{"compound": "AuAl", "space_group": "P63/mcm", "method": "PBEsol", "mean atomic volume [Å3/atom]": 18.6}
{"compound": "cubic Mg2Si", "method": "N12", "mean atomic volume [Å3/atom]": 19.9, "observed": "volume 21.22 Å³/atom (diffraction)"}
{"compound": "Na2AgTl3S6", "space_group": "C2/m", "method": "r²SCAN", "mean atomic volume [Å3/atom]": 21.7}
{"compound": "ordered LaPd2Zn1.5Hg0.5", "space_group": "C222", "method": "r²SCAN", "mean atomic volume [Å3/atom]": 20.1}
{"compound": "MnZn4Ga8", "space_group": "Immm", "method": "PBEsol", "mean atomic volume [Å3/atom]": 15.5}
{"compound": "H4MnSOCl2", "space_group": "C2", "method": "PET-OMat-S+D3(BJ) (machine-learned potential)", "mean atomic volume [Å3/atom]": 14.7}
{"compound": "BaPt2Au3", "space_group": "P6/mmm", "method": "LDA", "mean atomic volume [Å3/atom]": 19.9}
{"compound": "Y3Cu", "space_group": "P4/mmm", "method": "MACE-MPA-0 (machine-learned potential)", "mean atomic volume [Å3/atom]": 26.9}